{"formula": "AlB2N2P", "sg": "#8", "xc": "PET-MAD-S 1.6+D3(BJ) (machine-learned potential)", "formation energy per atom [eV atom⁻¹]": -0.6}
{"formula": "CoNiCu", "sg": "C2", "case": "-4.5% biaxial strain in the (010) plane", "xc": "MACE-MPA-0 (machine-learned potential)", "energy relative to the unstrained structure [meV atom⁻¹]": 52.36, "mean in-plane stress σ∥ (positive = tensile) [GPa]": -16.87}
{"formula": "ordered ZnSe0.25Te0.75", "sg": "#156", "xc": "PBEsol", "formation energy per atom [eV atom⁻¹]": -0.4}
{"formula": "Ni8PdMg3", "sg": "#115", "xc": "PBEsol", "density [g/cc]": 7.240, "average nearest-neighbor distance ⟨dNN⟩ [angstrom]": 2.481, "unit-cell edge length a [angstrom]": 4.718, "lattice parameter c [angstrom]": 6.686, "mean first-shell distance at the Ni site [angstrom]": 2.489}
{"formula": "Cd3MgS2Se2", "sg": "Cmm2", "xc": "PBEsol", "reciprocal of the direction-averaged inverse hole effective mass [mₑ]": 0.334, "Hill-averaged shear modulus GH [GPa]": 16.15, "VRH-averaged elastic modulus E [GPa]": 44.18, "polycrystalline Poisson's ratio ν (Hill average)": 0.367, "longitudinal sound velocity vl (polycrystalline) [km s⁻¹]": 4.060}
{"formula": "Bi2SbS3", "sg": "#164", "case": "in the unit cell of Bi2SbSe3", "xc": "revTPSS", "calculated energy gap [eV]": 0.0}
{"formula": "Cd2HgTe3", "sg": "P3m1", "case": "+2.25% shear strain between [1-100] and [11-20]", "xc": "r2SCAN", "average nearest-neighbor distance ⟨dNN⟩ [angstrom]": 2.837, "smallest first-neighbour distance of mercury [angstrom]": 2.841, "distance from Hg to its farthest first-shell neighbor [angstrom]": 2.851}
{"formula": "Heusler SnAg2Li", "xc": "PBE", "minimum optical phonon frequency ω_min at the Γ point (imaginary modes negative) [cm-1]": 81.47}
{"formula": "Zn4S3O", "sg": "#156", "case": "+1% (0001) biaxial strain", "xc": "PBEsol", "energy relative to the unstrained structure [meV atom⁻¹]": 1.176, "mean in-plane stress σ∥ (positive = tensile) [GPa]": 1.485}
{"formula": "TiSSe", "case": "nanosheet, in the unit cell of SnSSe", "xc": "HSE06", "remark": "doubtful", "E_vac − E_VBM [eV]": 6.1}
{"formula": "Ni2CoRuSi8", "sg": "#10", "case": "-4.5% (001) biaxial strain", "xc": "PBE", "volume per atom [Å^3/atom]": 13}
{"formula": "ordered In0.5Al0.5Sb", "sg": "#115", "case": "+1.6% uniaxial deformation along [001]", "xc": "PBEsol", "⟨ε⊥⟩ [%]": -0.534}
{"formula": "beta-Mn2V2O7", "sg": "C2/m", "case": "+2.4% uniaxial strain along [010]", "xc": "PBE", "volume per atom [Å^3/atom]": 13, "measured": "unstrained Mn2V2O7 (C2/m): volume 12.85 Å³/atom (diffraction)"}
{"formula": "Au4Al5Ga3", "sg": "P-42m", "case": "P-42m order with 42% unlike pairs", "xc": "MACE-MPA-0 (machine-learned potential)", "formation energy per atom [eV atom⁻¹]": -0.4}
{"formula": "ZrCo6Ge6", "sg": "P6/mmm", "case": "+3% biaxial strain in the (0001) plane, other dimensions held", "xc": "PET-MAD-S 1.6 (machine-learned potential)", "energy relative to the unstrained structure [meV atom⁻¹]": 24.61, "mean in-plane stress σ∥ (positive = tensile) [GPa]": 9.516}
{"formula": "Al2GaP3", "sg": "#119", "xc": "PBEsol", "volume per atom [Å^3/atom]": 20}